Simulation summary

| crystal | space group | case | method | remark | result | measured |
|---|---|---|---|---|---|---|
| monoclinic PtSn2TaSe8 | Pm | ultrathin sheet, layer count 1 | DFT (LDA) | - | work function φ 5.49 eV | - |
| 3C-IrSrO3(100) surface | - | 11.2 Å slab | DFT-HSE06 | doubtful: the cells may differ in a second way, such as a distortion that only some of them made, so their differences needn't come from the stated change | work function φ 5.37 eV | IrSrO3 (orthorhombic perovskite, Pnma): work function = 5.3 eV (film, XPS secondary electron cut-off) |
| monoclinic Zn2Ni3O8 | C2/m | S on the O site (S_O) (next to 3 Ni), with 6.25% sulfur | DFT-r2SCAN | - | total spin magnetic moment of the cell 2 μB; maximum atom-resolved spin moment 0.636 μB | - |
| monoclinic ZnZr2Si | C2 | Mo on the Zr site (Mo_Zr) (next to 3 Si and 4 Zn), substitution level 1/14 | HSEsol | - | density of states within about 0.4 eV of the Fermi energy 0.447 states/eV per atom | - |